We ran HSE03 on an atomically thin sheet of α-HfNCl (2-layer stack) and found that its theoretical lowest direct band-gap energy E_dir is 3.047 eV. Measurements on bulk HfNCl (R-3m) find a smallest direct gap of 4.0 eV (powder, optical spectroscopy).
When NaYO2 (#166) is calculated with HSE06@PBE, the theoretical lowest direct band-gap energy E_dir is 5.875 eV.
When Mg2HgZnSe4 (#8) is calculated with HSE06@PBE, the theoretical lowest direct band-gap energy E_dir is 1.917 eV.
We ran PBE on a (0 1 0) slab of InGaAsSb (#25) (film 15.4 angstroms in thickness) (remark: doubtful: the gap is so narrow that the bands may be crossed or inverted) and found that its theoretical lowest direct band-gap energy E_dir is 0.078 eV.